Computed values

| Compound | Space group | System | Functional | Remark | Result | experimental value |
|---|---|---|---|---|---|---|
| AlB2-type yttrium diboride | - | - | PBE+rVV10L | - | average volume per atom 12.0 Å^3/atom | volume 12.12 Å³/atom (diffraction) |
| B3 zinc oxide | - | - | DFT-PBE | - | calculated min. direct gap 0.616 eV | band gap 3.27 eV (zinc blende) |
| orthorhombic SnCdO2 | Cmc21 | - | rev-vdW-DF2 | - | directionally averaged hole effective mass (harmonic mean) 0.607 m0 | - |
| InAgTe2 | P-421m | +4.5% biaxial strain in the (100) plane | DFT-r2SCAN | - | energy relative to the unstrained structure 18.23 meV/atom; average in-plane stress (tensile positive) 2.062 GPa | - |
| orthorhombic KY2CuS4 | Cmcm | - | DFT-PBEsol | - | average electron effective mass 0.72 m0 | - |
| alpha-Sr2VO4 | I4/mmm | - | DFT-PBE | - | average volume per atom 13.3 Å^3/atom | volume 13.22 Å³/atom (diffraction) |
| hexagonal Zn4InGaO7 | P63/mmc | biaxially strained by +1.2% in the (0001) plane | DFT-r2SCAN | - | calculated min. direct gap 1.402 eV | - |
| cubic Co2P (dicobalt phosphide) | Fm-3m | (001) plane strained biaxially by +2.25%, remaining dimensions unchanged | DFT (LDA) | without LO-TO splitting | highest-frequency Γ mode without LO–TO splitting 406 cm⁻¹ | - |
| crednerite CuMnO2 | - | -1.5% [010] uniaxial strain | SevenNet-l3i5 (machine-learned potential) | - | average volume per atom 12.1 Å^3/atom | unstrained CuMnO2 (C2/m): volume 11.38 Å³/atom (diffraction) |
| monoclinic TaVO5 | P21/m | at 4.5 GPa | DFT-r2SCAN | - | average volume per atom 12.6 Å^3/atom | TaVO5 (Pnma) at ambient pressure: volume 16.19 Å³/atom (diffraction) |
| α-quartz silica | P3121 | biaxially strained by -2% in the (0001) plane | DFT-PBEsol | - | average volume per atom 12.4 Å^3/atom | unstrained SiO2 (P3121): volume 12.56 Å³/atom (diffraction) |
| Cu3Au-type NbIr3 | - | at 7.5 GPa | optB88-vdW | - | electronic density of states near the Fermi level (within about 0.2 eV) 0.398 states/eV per atom; average Fermi velocity 6.256 10⁵ m/s; VRH shear modulus G 214.3 GPa; Young's modulus E in the Hill approximation 534.1 GPa; elastic constant C11 562.2 GPa; elastic constant C12 244.7 GPa | - |
| orthorhombic CoAuIn2 | Cmmm | - | r2SCAN+rVV10 | doubtful: it includes the strain energy of another functional's geometry | enthalpy of formation -0.01 eV per atom | - |
| Na2GdSi4 | Ima2 | - | PBE+U | - | unit-cell parameter a 8.960 Å; cell length b 17.01 Å; lattice parameter c 8.092 Å | - |
| IrCu3 | I4/mmm | - | DFT-r2SCAN | - | electronic density of states near the Fermi level (within about 0.2 eV) 0.718 states/eV per atom; average Fermi velocity 2.472 10⁵ m/s | - |
| monoclinic Ba2Bi2O2Se3 | C2/m | +0.75% [010] uniaxial strain | DFT-PBEsol | - | energy relative to the unstrained structure 0.281 meV/atom; uniaxial stress (+ tensile, − compressive) 0.526 GPa | - |
| hexagonal MoSSe | P63mc | biaxially strained by +1.5% in the (0001) plane | PET-MAD-S 1.6+D3(BJ) (machine-learned potential) | - | average volume per atom 19.6 Å^3/atom | - |
| orthorhombic CdHgTe2 | Pmc21 | +2.4% [100] uniaxial strain | TASK | - | calculated min. direct gap 0.769 eV | - |
| orthorhombic Si2GeSn | Pmm2 | biaxially strained by +2% in the (001) plane | DFT-PBE | without LO-TO splitting | highest-frequency Γ mode without LO–TO splitting 411 cm⁻¹ | - |
| cubic YNiBi | F-43m | constrained to the YPtBi lattice | DFT-r2SCAN | - | maximum local spin moment 0.000 μ_B | - |
| spinel Sn3N4 | Fd-3m | at 6 GPa | DFT-PBEsol | - | unit-cell parameter a 8.950 Å; density 7.637 g/cm^3; mean nearest-neighbour distance 2.098 Å; mean distance between the Sn site and its first-shell neighbors 2.140 Å | Sn3N4 (γ, spinel, Fd-3m) at ambient pressure: a = 9.037 Å, density 7.42 g/cm³ |
| LiScO2 | P41212 | - | rigid-ion Morse (force field) | without LO-TO splitting | highest-frequency Γ mode without LO–TO splitting 804 cm⁻¹ | - |
| trigonal HgZn3S3Se | P3m1 | - | DFT-PBE | doubtful | mean electronic dielectric constant ε∞ 7.276 | - |
| trigonal MoNb2N3 | P-3m1 | - | DFT-PBEsol | - | average volume per atom 10.3 Å^3/atom | - |
| hexagonal Fe2SnSi | P-6m2 | - | DFT-PBEsol | - | unit-cell parameter a 5.102 Å; lattice parameter c 7.798 Å; density 7.324 g/cm^3; mean nearest-neighbour distance 2.413 Å; shortest Fe–neighbor distance in the first coordination shell 2.347 Å; maximum first-shell Fe–neighbour separation r_max 2.613 Å | - |
| tetragonal HfO2 (hafnia) | P42/nmc | - | HSE06@PBE | - | calculated energy band gap 6.46 eV | HfO2 (phase not stated): band gap 6.0 eV (gate oxide) |
| Mg2SSe | P-4m2 | - | DFT-PBE | - | elastic constant C33 63.21 GPa; elastic constant C44 26.20 GPa; Hill-averaged Poisson ratio 0.341; longitudinal acoustic velocity (polycrystalline average) 5.284 km/s; S-wave velocity of the polycrystalline material 2.598 km/s; θD from the mean sound velocity 297.5 K | - |
| β-magnesium chloride | P-3m1 | - | PBE+rVV10L | - | VRH shear modulus G 10.43 GPa; Young's modulus E in the Hill approximation 26.00 GPa; elastic constant C11 68.31 GPa; elastic constant C12 17.76 GPa; elastic constant C13 4.21 GPa | - |
| orthorhombic MnFeNi2 | Pmmm | - | MACE-MPA-0 (machine-learned potential) | - | B0 153 GPa | - |
| tetragonal Sr2TiSnO6 | P4/mmm | - | PBE0 | - | calculated energy band gap 4.17 eV | - |
| ZrZn2Al | P4/mmm | - | DFT-PBE | - | θD from the mean sound velocity 426.1 K | - |
| ZrPbPBr | - | ultrathin sheet, +1.6% in-plane biaxial strain | DFT-PBE | - | electronic density of states near the Fermi level (within about 0.2 eV) 0.417 states/eV per atom; energy relative to the unstrained structure 3.934 meV/atom; average in-plane stress σ2D (+ tensile, − compressive) 1.323 N/m | - |